Calculated properties

PrCo2B2 [I4/mmm] by r²SCAN (remark: 4f moments left out) => magnetization M 0.0 μ_B/atom [expt.: saturation moment per atom = 0.334 μB]
GaSb containing 10^20.27 Be atoms/cm³, grown at 700 °C and anion richness 0.82 (0 = anion-poor, 1 = anion-rich) by VASP (PBEsol) => log₁₀ of the hole density in cm⁻³ 20.27, EA − EV 0.0100 eV, log₁₀ of the charge carried by compensating defects in e per cm³ 16.06, dopant chemical potential relative to saturation -0.160 eV
BaLa₂Al₂Si₂ [Imm2, No. 44] by r²SCAN => density 4.53 g cm⁻³, cohesive energy Ec 4.37 eV atom⁻¹, electronic DOS g(EF) 0.521 per eV per atom
sinhalite (MgAlBO₄) by r²SCAN => volume per atom 9 Å³/atom [expt.: volume = 8.66 Å³/atom (diffraction)]